DFT results

SrIr2P2 in P3221 / PBEsol+U / cell volume per atom: 18.3 A^3/atom
MgYSiGe2 in No. 156 / DFT-HSE06 / cell volume per atom: 21.5 A^3/atom
Sn3Pb3Si2 in No. 156 / SCAN+rVV10 / cell volume per atom: 32.3 A^3/atom
YSc3In2N6 in P3m1 / PET-OMat-S (machine-learned potential) / cell volume per atom: 12.5 A^3/atom
SrSi2 in No. 164 / DFT-r2SCAN / cell volume per atom: 23.5 A^3/atom [expt.: SrSi2 (P4332): volume = 23.04 Å³/atom (diffraction)]
fluorite-type CoSi2 in No. 225, under biaxial strain of +2% in the (111) plane / DFT-PBEsol / cell volume per atom: 12.8 A^3/atom [expt.: unstrained CoSi2 (Fm-3m): volume = 12.87 Å³/atom (diffraction)]
LaPdSi in No. 187, +1.2% uniaxial deformation along [1-100] / LAK / cell volume per atom: 23.4 A^3/atom
Cs2H2FCl3 in Fmm2, +2.4% uniaxial strain along [100] / PET-OMat-S (machine-learned potential) / cell volume per atom: 29.9 A^3/atom